hexagonal-diamond germanium, -1.2% biaxial strain in the (11-20) plane / SevenNet-l3i5 (machine-learned potential) (remark: without LO-TO splitting) / highest-frequency Γ mode without LO–TO splitting 225 1/cm [expt.: unstrained Ge (4-layer polytype, P63/mmc): highest zone-centre phonon 299 cm⁻¹ (powder, Raman)]
Hg2Zn4TeSSe4 [C2], +2.4% shear strain between [100] and [010] / PET-MAD-S 1.6 (machine-learned potential) (remark: without LO-TO splitting) / highest-frequency Γ mode without LO–TO splitting 284 1/cm
Hg4MgSeTe4 [Imm2] / DFT (PBEsol) (remark: without LO-TO splitting) / highest-frequency Γ mode without LO–TO splitting 263 1/cm
EuGe2-type barium disilicide, +5.4% shear strain between [0001] and [1-100] / PET-MAD-S 1.6 (machine-learned potential) (remark: without LO-TO splitting) / highest-frequency Γ mode without LO–TO splitting 420 1/cm [expt.: BaSi2 (orthorhombic, Pnma): highest zone-centre phonon 486 cm⁻¹ (film, Raman microscopy)]